{"formula": "Na2MgBrClI2", "sg": "Immm", "xc": "DFT (LDA)", "cell volume per atom [Å³/atom]": 29}
{"formula": "Pt-Au compound PtAu5", "sg": "C2/m", "case": "at 8 GPa", "xc": "PET-MAD-S 1.6 (machine-learned potential)", "lowest ω_opt(Γ) (< 0 if imaginary) [1/cm]": 62.47}
{"formula": "SbS", "sg": "P-3m1", "case": "+0.75% shear strain between [11-20] and [0001]", "xc": "r²SCAN+D3(BJ)", "average nearest-neighbor distance ⟨d_NN⟩ [angstrom]": 2.731, "minimum distance from Sb to its nearest neighbors [angstrom]": 2.665, "largest Sb–ligand distance in the first coordination shell [angstrom]": 2.901}
{"formula": "Nb4N5 (niobium nitride)", "sg": "I4/m", "xc": "hybrid DFT (HSE06)", "cell volume per atom [Å³/atom]": 11, "measured": "volume 11.28 Å³/atom (diffraction)"}
{"formula": "Ca-La-Pd-Zn compound CaLa3Pd2Zn4", "sg": "C2", "xc": "DFT-PBEsol", "incompressibility [GPa]": 66}
{"formula": "Ga2Al2Te3Se3", "sg": "Cm", "xc": "rVV10", "calculated density [g/cm³]": 5.000, "average nearest-neighbor distance ⟨d_NN⟩ [angstrom]": 2.539, "a-axis lattice constant [angstrom]": 20.53, "unit-cell parameter b [angstrom]": 4.052, "c [angstrom]": 6.494, "conventional unit-cell parameter β [°]": 91.01}
{"formula": "Mg2ZnCdPt2O8", "sg": "Imm2", "case": "+1% uniaxial strain along [010], other dimensions held", "xc": "DFT-PBEsol", "remark": "doubtful", "total (electronic + ionic) dielectric constant": 11}
{"formula": "ZrCo3B (zirconium cobalt boride)", "sg": "Pm-3m", "xc": "hybrid DFT (HSE06)", "cell volume per atom [Å³/atom]": 11}
{"formula": "CoAlSi (cobalt aluminum silicide)", "sg": "P2_1/m", "xc": "DFT-PBEsol", "aggregate compressional wave velocity V_P [km s⁻¹]": 7.490, "isotropic aggregate V_S [km s⁻¹]": 4.216, "θ_D^el [K]": 588.8}
{"formula": "ZrFe4Au", "sg": "F-43m", "xc": "DFT (LDA)", "formation energy per atom [eV atom⁻¹]": -0.2}
{"formula": "rutile GeO2", "sg": "P4_2/mnm", "case": "+1% biaxial strain in the (110) plane", "xc": "DFT (r2SCAN)", "a-axis lattice constant [angstrom]": 4.429, "c [angstrom]": 2.907, "calculated density [g/cm³]": 6.095, "average nearest-neighbor distance ⟨d_NN⟩ [angstrom]": 1.893, "minimum distance from Ge to its nearest neighbors [angstrom]": 1.888, "largest Ge–ligand distance in the first coordination shell [angstrom]": 1.931, "measured": "unstrained GeO2 (P42/mnm): a = 4.396 Å (298 K, X-ray powder diffraction); unstrained GeO2 (rutile, P42/mnm): density 6.2777 g/cm³ (298 K, X-ray density)"}
{"formula": "Hf-Cu compound Hf3Cu", "sg": "P4/mmm", "case": "on the lattice of Hf3Pd", "xc": "optPBE-vdW", "mean density of states in a window of roughly ±0.2 eV centred on E_F [states/eV per atom]": 1.012, "avg. Fermi velocity v_F [10⁵ m/s]": 2.754}
{"formula": "Ti3Ge (titanium germanide)", "sg": "Pm-3m", "xc": "PET-OMAD-S (machine-learned potential)", "lowest ω_opt(Γ) (< 0 if imaginary) [1/cm]": 199.5}
{"formula": "MgHg4STe4", "sg": "I-4m2", "case": "+0.75% biaxial strain in the (001) plane", "xc": "MACE-MPA-0 (machine-learned potential)", "remark": "without LO-TO splitting", "ω_max(Γ) [1/cm]": 236}
{"formula": "ScZrTaO6 (scandium zirconium tantalum oxide)", "sg": "P4_2nm", "case": "+2.4% biaxial strain in the (001) plane", "xc": "DFT (r2SCAN)", "cell volume per atom [Å³/atom]": 13}
{"formula": "ilmenite-type LiNbO3", "xc": "DD-r²SCANH", "calculated energy gap [eV]": 6.5, "measured": "LiNbO3 (R3c): band gap 3.97 eV (optical absorption edge)"}
{"formula": "YAlO3 (yttrium aluminum oxide)", "sg": "P2_1/m", "xc": "DFT (LDA)", "lowest ω_opt(Γ) (< 0 if imaginary) [1/cm]": 91.64}
{"formula": "Mo2IrNi", "sg": "Pmmm", "xc": "DFT (LDA)", "mean density of states in a window of roughly ±0.2 eV centred on E_F [states/eV per atom]": 0.740, "avg. Fermi velocity v_F [10⁵ m/s]": 3.873}
{"formula": "MgLu2O4 (magnesium lutetium oxide)", "sg": "Imma", "xc": "hybrid DFT (HSE06)", "remark": "doubtful", "hole conductivity effective mass (directional harmonic mean) [m_e]": 1.846}
{"formula": "BaMgSnSe4", "sg": "P4/nbm", "case": "on the lattice of BaMgTiSe4", "xc": "DFT-PBEsol", "total (electronic + ionic) dielectric constant": 9}
{"formula": "Sc3NiAl3Si2 (scandium nickel aluminum silicide)", "sg": "P-62m", "xc": "MACE-MPA-0 (machine-learned potential)", "remark": "without LO-TO splitting", "ω_max(Γ) [1/cm]": 336}
{"formula": "KAgCl2 (potassium silver chloride)", "sg": "R-3m", "xc": "PBEsol+D3(BJ)", "remark": "doubtful: it relaxed to a cell whose proportions differ from the given one's by over 8%", "calculated energy gap [eV]": 3.6}
{"formula": "InAuSb2 (indium gold antimonide)", "sg": "Pmm2", "xc": "hybrid DFT (HSE06)", "cell volume per atom [Å³/atom]": 25}
{"formula": "KAgAl2S4 (potassium silver aluminum sulfide)", "sg": "I-42m", "xc": "hybrid DFT (HSE06)", "incompressibility [GPa]": 52}
{"formula": "InGa3P3Sb", "sg": "Pm", "xc": "PET-OMat-S (machine-learned potential)", "cell volume per atom [Å³/atom]": 24}
{"formula": "Ca-In-Sn compound Ca2In3Sn", "sg": "Cm", "xc": "DFT (r2SCAN)", "resistivity ρ at 300 K [μΩ-cm]": 52}
{"formula": "Co-Ni-Ag-Ir compound CoNiAgIr", "sg": "Pmm2", "xc": "hybrid DFT (HSE06)", "mean density of states in a window of roughly ±0.2 eV centred on E_F [states/eV per atom]": 0.329, "spin polarization near the Fermi level [%]": -17.06, "largest on-site spin moment [Bohr magnetons]": 2.355}
{"formula": "3R-NbS2", "case": "+1.5% shear strain between [11-20] and [1-100]", "xc": "rVV10", "mean density of states in a window of roughly ±0.2 eV centred on E_F [states/eV per atom]": 0.990, "avg. Fermi velocity v_F [10⁵ m/s]": 2.074, "energy difference ΔE with respect to the unstrained lattice [meV/atom]": 0.741, "shear stress [GPa]": 0.790}
{"formula": "MgVO3 (magnesium vanadium oxide)", "sg": "Cmcm", "case": "-3% uniaxial strain along [001], other dimensions held", "xc": "DFT (r2SCAN)", "largest on-site spin moment [Bohr magnetons]": 0.783, "energy difference ΔE with respect to the unstrained lattice [meV/atom]": 9.985, "σ (uniaxial, tension positive) [GPa]": -7.827}
{"formula": "Ga5NAs4", "sg": "R3m", "xc": "hybrid DFT (HSE06)", "mean density of states in a window of roughly ±0.2 eV centred on E_F [states/eV per atom]": 0.036}
{"formula": "Ti-Cu-Al compound TiCu2Al", "sg": "Fm-3m", "xc": "optB88-vdW", "lowest ω_opt(Γ) (< 0 if imaginary) [1/cm]": 138.9}
{"formula": "Lu2InSn3O6 (lutetium indium tin oxide)", "sg": "C2/m", "xc": "r²SCAN+SOC", "cell volume per atom [Å³/atom]": 16}